DFT results

Task: estimate the r2SCAN result for La4AsPTe2 (Pmm2) (-1% biaxial strain in the (001) plane).
Answer: mean atomic volume 31.1 Å3/atom

Q: What does r2SCAN give for wolframite-type MnMoO4 (-1.5% equibiaxial strain in (001))?
A: The calculated band-gap energy is 0.51 eV.

Q: What does HISS give for ScB2C (#51)?
A: The density of states N(E) averaged over approximately EF ± 0.2 eV is 0.199 states/eV per atom.

Task: estimate the rMS-RPBEl result for Hf2TaS5Te (#156) (+0.8% equibiaxial strain in (0001)).
Answer: calculated band-gap energy 0.00 eV

Q: What does DD-RSH-CAM give for ZnTiN2 (I-42d)?
A: The calculated Eg^dir is 4.064 eV.

Task: estimate the PBEsol result for Hg3Al2Se6 (#146).
Answer: formation enthalpy -0.47 eV atom⁻¹

Task: estimate the HSE06 result for Ni6Au2SnPb11 (#6).
Answer: mean atomic volume 22.2 Å3/atom

Q: What does HSE03 give for KErS2 (#194)?
A: The mean atomic volume is 25.6 Å3/atom.
In experiments on KErS2 (R-3m), the volume is 25.17 Å³/atom (296 K, diffraction).